DFT results

MgGeO3 ilmenite, (10-10) biaxial strain, ε = +1.5% / HSE06 / atomic volume: 9.9 Å3/atom; vs experiment: unstrained MgGeO3 (R-3): volume = 9.67 Å³/atom (diffraction)